Simulation summary

* chalcopyrite MgSiP$_2$, structure relaxed at the r²SCAN level: evGW0 calculated smallest valence-to-conduction band separation at the same k-point 2.43 eV [experiment: band gap 2.03 eV (chalcopyrite, 298 K, pseudodirect, E perpendicular to c, photoconductivity)]
* szomolnokite (FeSO4·H2O) (space group C2/c): HSEsol C$_{33}$ 71.4 GPa, C$_{44}$ 26.3 GPa, C$_{66}$ 31.4 GPa
* YVO4 (space group I41/amd): vdW-DF3-opt2 (remark: without LO-TO splitting) ω$_{max}$(Γ) 887 cm-1 [experiment: highest zone-centre phonon 891.1 cm⁻¹ (Raman)]
* Ni31Si12 (space group P321): revPBE volume per atom 11.2 A^3/atom [experiment: volume 11.01 Å³/atom (diffraction)]
* TiN: r2SCAN+D4 bulk elastic modulus 301 GPa [experiment: bulk modulus 318 GPa (rock-salt)]
* tetragonal FeTe (space group P4/nmm, no. 129): BEEF-vdW formation energy per atom -0.06 eV/atom
* fluorapatite (Ca$_5$(PO$_4$)$_3$F): r2SCAN+rVV10 cell length a 9.317 Å, c-axis lattice parameter 6.852 Å [experiment: a = 9.368, c = 6.884 Å (fluorapatite, 298 K, X-ray diffraction)]
* cubic perovskite KZnF$_3$: BLYP static k value 11.5 [experiment: static permittivity 8.6 (single crystal, infrared reflectivity at room temperature)]
* cubic AlP: PBEsol static k value 10.5 [experiment: static permittivity 9.8 (compilation)]
* KInSe$_2$ (space group C2/c, no. 15): HSE06 volume per atom 32.6 A^3/atom [experiment: volume 31.17 Å³/atom (diffraction)]
* Ba9SrTi10O30 (space group P4), on the r2SCAN+rVV10 structure: r²SCAN clamped-ion dielectric permittivity ε(∞) 5.58
* B35 FeGe: optB88-vdW formation energy per atom -0.09 eV/atom
* Lu$_2$O$_3$ (space group Ia$\bar{3}$, no. 206): rVV10 volume per atom 14.4 A^3/atom [experiment: volume 14.04 Å³/atom (diffraction)]
* cubic NiO: rev-vdW-DF2 volume per atom 9.0 A^3/atom [experiment: volume 9.08 Å³/atom (diffraction)]
* CsTa3O6(SeO3)2 (space group No. 164), structure from r2SCAN relaxation: r2SCANh calculated smallest valence-to-conduction band separation at the same k-point 3.99 eV
* hexagonal Na$_3$Sb (space group P6$_3$/mmc, no. 194), based on the r²SCAN-rVV10 crystal structure: HSE06 calculated bandgap 1.04 eV [experiment: band gap 1.1 eV (hexagonal, n-type photocathode)]
* monoclinic NiP$_2$ (space group C2/c, no. 15): HSEsol cell length a 6.359 Å, b-axis length 5.535 Å, c-axis lattice parameter 5.557 Å, ∠(a, c) 119.17 degrees [experiment: a = 6.374, b = 5.616, c = 5.629 Å (single crystal, 100 K, single-crystal X-ray diffraction, on the paper's own axes)]
* half-Heusler LiCdP (space group F$\bar{4}$3m, no. 216): r2SCAN+D4 calculated bandgap 1.15 eV [experiment: band gap 1.3 eV (half-Heusler)]
* CsSc(SeO$_3$)$_2$ (space group Pnma, no. 62): optB86b-vdW volume per atom 17.0 A^3/atom [experiment: volume 17.12 Å³/atom (298 K, diffraction)]
* c-BAs, structure relaxed at the r²SCAN level: DD-RSH-CAM with spin-orbit coupling calculated smallest valence-to-conduction band separation at the same k-point 3.93 eV [experiment: smallest direct gap 4.12 eV (zinc blende, 300 K, spectroscopic ellipsometry)]
* tetrahedrite Cu$_{12}$Sb$_4$S$_{13}$: AM05 volume per atom 18.3 A^3/atom [experiment: volume 19.00 Å³/atom (295 K, diffraction)]
* CsOs2O6 (space group Fd-3m): PBE formation energy per atom -1.24 eV/atom
* K$_3$NaSn$_3$Se$_8$ (space group P4/nbm, no. 125), based on the r²SCAN-rVV10 crystal structure: r2SCANh calculated bandgap 2.43 eV [experiment: K3NaSn3Se8 (tetragonal): band gap 2.2 eV]
* InCl$_3$ (space group C2/m, no. 12): optB86b-vdW formation energy per atom -1.30 eV/atom [experiment: formation enthalpy -1.392 eV/atom (298 K)]